{"formula": "BaCaHfTiO6", "sg": "I-4", "xc": "MACE-MPA-0 (machine-learned potential)", "lowest zone-center optical phonon frequency (negative if imaginary) [cm^-1]": -90.04}
{"formula": "AlCuPtAs", "sg": "Pmn2_1, no. 31", "xc": "PBEsol", "calculated E_gap [eV]": 0.00}
{"formula": "HfCd2O4", "sg": "Pbam, no. 55", "xc": "PBE", "cell volume per atom [Å³ per atom]": 13.5}
{"formula": "hexagonal GaN", "xc": "MACE-MPA-0+D3(BJ) (machine-learned potential)", "bulk modulus B [GPa]": 162, "experimental value": "bulk modulus 180 GPa"}
{"formula": "InMgGe", "sg": "F-43m, no. 216", "xc": "PBEsol", "N(E) within ~0.2 eV of E_F [states/eV per atom]": 0.602, "Fermi velocity averaged over the Fermi surface [10⁵ m/s]": 8.152, "elastic stiffness coefficient c11 [GPa]": 48.27, "elastic stiffness coefficient c12 [GPa]": 46.45, "elastic stiffness coefficient c44 [GPa]": -15.19, "direction-averaged Drude plasma frequency [eV]": 6.986}
{"formula": "Al3GaN4", "sg": "P-43m, no. 215", "xc": "AM05", "cell volume per atom [Å³ per atom]": 10.7}
{"formula": "In3P2Sb", "sg": "Imm2, no. 44", "xc": "PBEsol", "cell volume per atom [Å³ per atom]": 28.0}
{"formula": "cubic perovskite CdRbCl3", "case": "on the lattice of CsCdCl3", "xc": "PBE", "ν_H": 0.302, "longitudinal wave velocity of the polycrystalline aggregate [km/s]": 3.599, "polycrystalline shear wave velocity [km/s]": 1.918, "Debye temperature from elastic constants [K]": 205.2}
{"formula": "CuLaPS", "sg": "P4/nmm, no. 129", "xc": "MACE-MPA-0 (machine-learned potential)", "remark": "without LO-TO splitting", "maximum zone-center phonon frequency (no LO-TO splitting) [cm^-1]": 305}
{"formula": "AlBiScLaO6", "sg": "R3, no. 146", "xc": "PBE0", "calculated minimum direct energy gap [eV]": 4.452}
{"formula": "Pb2SSe", "sg": "R-3m, no. 166", "xc": "PET-OMAD-S (machine-learned potential)", "cell volume per atom [Å³ per atom]": 27.1}
{"formula": "InAl2Sc3N6", "sg": "C2/m, no. 12", "case": "on the lattice of Sc3Al2GaN6", "xc": "PBEsol", "remark": "doubtful", "direction-averaged optical dielectric constant": 9.331}
{"formula": "normal spinel Al2NiO4", "case": "+1.5% uniaxial strain along [110]", "xc": "PBEsol", "volumetric mass density [g/cc]": 4.450, "mean NN distance [Å]": 1.914, "shortest O–X distance (X in the first shell) [Å]": 1.907, "first-shell O bond distance (max.) [Å]": 1.945, "mean ε_trans [%]": -0.585, "experimental value": "unstrained Al2NiO4 (Fd-3m): density 4.45 g/cm³ (293 K)"}
{"formula": "NiCu2Sn", "sg": "Pmmn", "xc": "PBEsol", "N(E) within ~0.2 eV of E_F [states/eV per atom]": 0.422}
{"formula": "VZr2N3", "sg": "P-3m1, no. 164", "case": "on the lattice of Zr2NbN3", "xc": "PBE", "mean NN distance [Å]": 2.247, "⟨d⟩ from the V site to its 6 NNs [Å]": 2.197}
{"formula": "Al4InSb5", "sg": "R3m, no. 160", "xc": "PET-OMAD-S (machine-learned potential)", "bulk modulus B [GPa]": 49}
{"formula": "SnAgAu2", "sg": "Amm2, no. 38", "case": "+4.5% uniaxial strain along [001]", "xc": "PBE", "N(E) within ~0.2 eV of E_F [states/eV per atom]": 0.278}
{"formula": "tausonite (TiSrO3)", "xc": "PBE", "lattice parameter a [Å]": 3.932, "volumetric mass density [g/cc]": 5.011, "mean NN distance [Å]": 2.129, "shortest O–X distance (X in the first shell) [Å]": 1.966, "first-shell O bond distance (max.) [Å]": 1.966, "experimental value": "a = 3.905 Å (cubic perovskite, bulk), density 5.1 g/cm³"}
{"formula": "Mg3SbH3", "sg": "Pm-3m, no. 221", "xc": "PET-OMat-S (machine-learned potential)", "heat of formation [eV per atom]": 0.23}
{"formula": "NaAg3I4", "sg": "P-43m", "case": "-1.5% biaxial strain in the (001) plane", "xc": "PET-MAD-S 1.6 (machine-learned potential)", "cell volume per atom [Å³ per atom]": 37.2}
{"formula": "WHf2SiO8", "sg": "P2", "xc": "PBE", "volumetric mass density [g/cc]": 8.815, "mean NN distance [Å]": 1.900, "lattice parameter a [Å]": 4.614, "cell length b [Å]": 5.511, "c-axis length [Å]": 5.174, "conventional unit-cell parameter β [deg]": 93.74}
{"formula": "InGa2Bi3", "sg": "P3m1", "case": "+2.25% biaxial strain in the (10-10) plane, other dimensions held", "xc": "PET-OMAD-S (machine-learned potential)", "total energy per atom referenced to zero strain [meV/atom]": 8.815, "avg. in-plane stress (+ = tension) [GPa]": 1.789}
{"formula": "ReMo3S8", "sg": "P-6m2, no. 187", "case": "-1.5% uniaxial strain along [1-100]", "xc": "PBE+D3(BJ)", "lattice parameter a [Å]": 3.112, "c-axis length [Å]": 24.08, "volumetric mass density [g/cc]": 5.958, "mean NN distance [Å]": 2.389, "shortest S–X distance (X in the first shell) [Å]": 2.387, "first-shell S bond distance (max.) [Å]": 2.403}
{"formula": "alpha-Si3N4", "case": "-0.8% uniaxial strain along [11-20]", "xc": "GLLB-SC", "calculated minimum direct energy gap [eV]": 7.437, "experimental value": "unstrained Si3N4 (P31c): optical gap 5.6 eV (powder, diffuse reflectance edge)"}
{"formula": "NbHfC2", "sg": "P4/mmm, no. 123", "case": "+1.5% biaxial strain in the (001) plane", "xc": "PBE", "remark": "without LO-TO splitting", "maximum zone-center phonon frequency (no LO-TO splitting) [cm^-1]": 621}
{"formula": "Yb", "sg": "P6_3/mmc, no. 194", "xc": "PBE", "remark": "doubtful", "N(E) within ~0.2 eV of E_F [states/eV per atom]": 2.782, "Fermi velocity averaged over the Fermi surface [10⁵ m/s]": 1.035, "E − E_bcc [meV/atom]": 15.88}
{"formula": "NiPtCu6", "sg": "P4/mmm, no. 123", "xc": "PBE+rVV10L", "heat of formation [eV per atom]": -0.06}
{"formula": "Zr2Hf2N3", "sg": "R3m, no. 160", "xc": "PET-OMAD-S (machine-learned potential)", "elastic stiffness coefficient c44 [GPa]": 73.31, "ν_H": 0.289, "longitudinal wave velocity of the polycrystalline aggregate [km/s]": 5.577, "polycrystalline shear wave velocity [km/s]": 3.038, "Debye temperature from elastic constants [K]": 426.6}
{"formula": "Zr5CN4", "sg": "C2/m, no. 12", "case": "+3% biaxial strain in the (100) plane", "xc": "r²SCAN", "N(E) within ~0.2 eV of E_F [states/eV per atom]": 0.285, "total energy per atom referenced to zero strain [meV/atom]": 33.29, "avg. in-plane stress (+ = tension) [GPa]": 14.10}
{"formula": "K2TaNbO6", "sg": "R3m", "case": "at 4 GPa", "xc": "PBE", "cell volume per atom [Å³ per atom]": 12.8}
{"formula": "tetragonal SiS2", "sg": "I-42d", "xc": "GW (G0W0 from PBE)", "calculated E_gap [eV]": 4.27}
{"formula": "SnHgPb4S6", "sg": "P-3m1, no. 164", "xc": "HSE06@PBE", "calculated E_gap [eV]": 0.71}